DFT results

Task: estimate the WC result for defect chalcopyrite CdGa2Se4 (I-4).
Answer: cell volume per atom 25.3 Å^3/atom
Experimentally, CdGa2Se4 (I-4) has a volume of 25.28 Å³/atom (diffraction).

Task: estimate the PBE0@PBE result for Ge4S3Se5 (C2) (-1% biaxial strain in the (001) plane).
Answer: theoretical Eg (direct) 3.516 eV

Q: What does PBEsol give for NbHf2N3 (P-3m1) (uniaxial strain ε = +1.5% along [0001])?
A: The N(E) within ~0.2 eV of EF is 0.323 states/eV per atom and the uniaxial stress (+ tensile, − compressive) is 4.949 GPa.

Q: What does PET-OMat-S (machine-learned potential) give for Ge4Si (Imma) (-3% biaxial strain in the (001) plane)?
A: The cell volume per atom is 22.2 Å^3/atom.

Task: estimate the PET-OMat-S (machine-learned potential) result for Cu3Au-type Au3Pd.
Answer: heat of formation -0.10 eV atom⁻¹
Experiment gives Au3Pd (alloy, Fm-3m) a formation enthalpy of -32 kJ/mol, or -0.082 eV/atom (298 K, direct reaction calorimetry).

Q: What does LDA give for B2 ZrCo (Pm-3m)?
A: The total magnetic moment per atom is 0.09 μ_B/atom.

Task: estimate the PBEsol result for Sn2CuAg5 (Pmm2) (uniaxial strain ε = -3% along [100]).
Answer: N(E) within ~0.2 eV of EF 0.291 states/eV per atom and uniaxial stress (+ tensile, − compressive) -2.356 GPa

Q: What does r2SCAN give for WN (P63mc) (at 8 GPa)?
A: The N(E) within ~0.2 eV of EF is 0.643 states/eV per atom and the ⟨vF⟩ is 4.228 10⁵ m/s.

Task: estimate the GFN1-xTB (tight binding) result for GeSi5N8 (Pm) (-0.75% uniaxial strain along [001]).
Answer: theoretical Eg (direct) 4.198 eV

Q: What does PBEsol give for Sn2CoMnO6 (R3) (-3.6% (0001) biaxial strain)?
A: The cell volume per atom is 11.1 Å^3/atom.

Q: What does PBEsol give for Li2HCl (R-3m) (+2% uniaxial strain along [1-100])?
A: The static dielectric constant κ is 18.1.

Task: estimate the r2SCAN+rVV10 result for Sn3ZnO4 (P4mm) (under an applied pressure of 3 GPa).
Answer: cell volume per atom 15.7 Å^3/atom